PBEsol run on tetragonal TaRu4Al3 (space group P4/mmm, tetragonal) finished: enthalpy of formation = -0.7 eV/atom
PBEsol run on AlCu (space group P6/mmm), +2.4% uniaxial strain along [1-100] (remark: doubtful: the k-mesh, or the interpolation on it, may be too coarse; without LO-TO splitting) finished: highest optical phonon frequency at Γ = 358 1/cm
WC run on rhombohedral Sr2AgO2I (space group R-3m, rhombohedral) finished: electron effective mass = 0.54 m0
LAK run on orthorhombic InAl2BAs4 (space group Amm2, orthorhombic) (remark: doubtful: it includes the strain energy of another functional's geometry) finished: enthalpy of formation = -0.2 eV/atom
PBEsol run on cubic BaCa2Mg (space group Fm-3m, cubic) (remark: doubtful) finished: mean magnitude of the group velocity on the Fermi surface = 3.292 10⁵ m/s
r2SCAN-L run on tetragonal MoAg2Cu (space group I4/mmm, tetragonal) finished: atomic volume = 16 Å³/atom
HSE12s run on Ir5Pt (space group Cmmm) finished: calculated energy gap = 0.0 eV
HSE06 run on tetragonal NbIrCo2 (space group P4/mmm, tetragonal), -0.8% biaxial strain in the (110) plane finished: calculated energy gap = 0.0 eV
optB88-vdW run on orthorhombic Ca2BiSb2 (space group Immm, orthorhombic) (remark: without LO-TO splitting) finished: highest optical phonon frequency at Γ = 174 1/cm
r2SCAN run on trigonal Cs3Nb2BiO9 (space group P-3m1, trigonal) finished: enthalpy of formation = -2.0 eV/atom
PBEsol+SOC run on trigonal Co5IrNi3 (space group P31m, trigonal) finished: net magnetic moment μ = 1.1 Bohr magnetons per atom
PET-OMat-S (machine-learned potential) run on tetragonal Ni2Au (space group I4/mmm, tetragonal) finished: lowest zone-center optical phonon frequency (negative if imaginary) = 119.8 1/cm
r2SCAN run on monoclinic MgCdZn2Te2Se2 (space group C2, monoclinic) finished: calculated density = 5.030 g cm⁻³, nearest-neighbor distance averaged over all atoms = 2.562 angstrom, a-axis lattice constant = 13.68 angstrom, unit-cell parameter b = 6.045 angstrom, cell parameter along the c axis = 6.059 angstrom, angle β between the conventional lattice vectors a and c = 116.2 °
HSE06 run on trigonal Zn2STe (space group P3m1, trigonal), +1% uniaxial strain along [11-20] finished: lowest zone-center optical phonon frequency (negative if imaginary) = 36.99 1/cm
PET-MAD-S 1.6 (machine-learned potential) run on orthorhombic TiMo3 (space group Immm, orthorhombic) (remark: without LO-TO splitting) finished: highest optical phonon frequency at Γ = 283 1/cm
rVV10 run on hexagonal TiClI3 (space group P63mc, hexagonal), at 1.5 GPa (remark: without LO-TO splitting) finished: highest optical phonon frequency at Γ = 439 1/cm
HSE06 run on CsRbNaIrCl6 (space group F-43m) finished: calculated energy gap = 3.1 eV
GW (G0W0 from HSE06) run on Cs2Cd2BrCl5 (space group Cm), on the lattice of Cs2Pb2BrCl5 finished: calculated direct band gap = 5.271 eV
HSE06 run on trigonal La3As2P (space group P-3m1, trigonal) (remark: doubtful: the gap is so narrow that the bands may be crossed or inverted) finished: calculated direct band gap = 0.471 eV
PBEsol run on tetragonal Li3AgCl4 (space group I-42m, tetragonal) finished: atomic volume = 21 Å³/atom
r2SCAN run on trigonal SrZnCdF6 (space group P312, trigonal), -1% biaxial strain in the (0001) plane finished: lattice strain perpendicular to the (0001) planes = 1.631 %
HISS run on rhombohedral BeMg2Zn2Te5 (space group R3m, rhombohedral) finished: calculated direct band gap = 2.983 eV, hole effective mass (harmonic mean over directions) = 0.347 m0
HSE06 run on ScGaAl2N4 (space group Cm), -3% uniaxial strain along [001] finished: calculated direct band gap = 4.754 eV
HSE06 run on orthorhombic In3AlP2Sb2 (space group Pmm2, orthorhombic), on the lattice of In3AlAs2Sb2 finished: calculated direct band gap = 0.530 eV
SevenNet-0 (machine-learned potential) run on PbSnTe2 (space group R3m) (remark: without LO-TO splitting) finished: highest optical phonon frequency at Γ = 127 1/cm [lab value: Pb0.5Sn0.5Te (alloy, cubic rocksalt, Fm-3m): highest zone-centre phonon 29.04 cm⁻¹ (5 K, inelastic neutron scattering)]
WC run on RbAu2PS4 (space group I222) finished: enthalpy of formation = -0.4 eV/atom
HSE12s+SOC run on tetragonal Y4AgZn (space group P4/mmm, tetragonal) finished: calculated energy gap = 0.0 eV
PBEsol run on orthorhombic LaO2 (space group Immm, orthorhombic) finished: lowest zone-center optical phonon frequency (negative if imaginary) = 114.8 1/cm, orientation-averaged phonon thermal conductivity at room temperature = 8.897 W m⁻¹ K⁻¹, average lattice thermal conductivity of the isotopically pure crystal at room temperature = 8.904 W m⁻¹ K⁻¹
PBEsol run on trigonal In4PAsSb2 (space group P3m1, trigonal) finished: K_0 = 49 GPa
PET-MAD-S 1.6 (machine-learned potential) run on tetragonal LaPdZnGe2 (space group I-4m2, tetragonal), -1% biaxial strain in the (110) plane finished: atomic volume = 19 Å³/atom
r2SCAN run on tetragonal FeAuNi (space group I4mm, tetragonal) finished: a-axis lattice constant = 2.719 angstrom, cell parameter along the c axis = 10.96 angstrom, calculated density = 12.77 g cm⁻³, nearest-neighbor distance averaged over all atoms = 2.551 angstrom
MACE-MPA-0 (machine-learned potential) run on In2BNP2 (space group Cm), -2.25% uniaxial strain along [001] finished: atomic volume = 17 Å³/atom